Simulation summary

## rutile titanium(IV) oxide
HSE06 results
volume: 10.3 Å³/atom
lab value: volume = 10.41 Å³/atom (diffraction)

## N2 Nb1 Y1 in P6₃/mmc
PET-OMAD-S (machine-learned potential) results
lowest optical phonon at the zone centre (negative if imaginary): 118.0 cm⁻¹

## Al2 Mg1 Si2 in P3̄m1
LDA results
volume: 18.5 Å³/atom

## Li1 P1 S1 in P2₁/m
optB88-vdW results
calculated band gap: 0.00 eV

## ScInAl2N4 in R-3m, at 2.5 GPa
r2SCAN results
change in volume: -1.037 %

## Ca1 Ga1 Ge1 Rh3 in P6̄m2
MS-PBEl results
energy of formation: -0.72 eV/atom

## Cl1 S1 Sr1 Tl1 in R3m
PBEsol results
lowest optical phonon at the zone centre (negative if imaginary): 51.87 cm⁻¹
mean electronic relative permittivity: 4.620
mean lattice thermal conductivity at 300 K: 1.336 W/(m K)
lattice thermal conductivity across the c axis at 300 K: 1.730 W/(m K)
lattice thermal conductivity along the c axis at 300 K: 0.548 W/(m K)
mean lattice thermal conductivity at 300 K with a single isotope of each element: 1.340 W/(m K)

## Mo5 Nb2 Ta1 in I4/mmm
PET-OMat-S (machine-learned potential) results
elastic constant C44: 59.76 GPa
Poisson's ratio (Hill average): 0.347
longitudinal speed of sound in a polycrystal: 5.553 km/s
transverse speed of sound in a polycrystal: 2.689 km/s
elastic Debye temperature: 352.5 K